Calculated properties

Crystal & Space group & Case & Theory & Remark & Result & measured \\
\hline
In2ClBr & P4/mmm, #123 & - & LDA & - & average volume per atom 26.5 A^3/atom & - \\
HfTaCSi & R3m, #160 & - & SevenNet-l3i5 (machine-learned potential) & - & Voigt–Reuss–Hill shear modulus 78.49 GPa; modulus of elasticity (Hill average) 204.4 GPa; stiffness matrix element C11 265.0 GPa; stiffness matrix element C12 96.65 GPa; stiffness matrix element C13 140.8 GPa; stiffness matrix element C33 270.1 GPa & - \\
cubic BaTiO3 & - & P = 4.5 GPa & PBEsol & - & average volume per atom 12.3 A^3/atom & BaTiO3 (Pm-3m) at ambient pressure: volume = 12.86 Å³/atom (diffraction) \\
Ca3BN2Br3 & R32, #155 & biaxially strained by +3% in the (0001) plane & r2SCAN & - & out-of-plane strain ε_⊥ for the (0001) orientation -2.097 % & - \\
HfZr3O8 & Amm2 & -1% biaxial strain in the (010) plane & r2SCAN & doubtful & hole effective mass m_h* harmonically averaged over directions 1.551 mₑ & - \\
LiPd2Sn & Fm-3m, #225 & - & r2SCAN & - & stiffness matrix element C44 59.09 GPa; Voigt-Reuss-Hill Poisson ratio ν_VRH 0.400 & - \\
Hf3TiS8 & - & freestanding sheet, +1% equibiaxial in-plane strain & r2SCAN & - & electron affinity 5.64 eV & - \\
Fe4AsPCl2 & P4mm, #99 & ferromagnetic & PBE+D3(BJ) & - & total magnetic moment per atom 1.11 μB per atom & - \\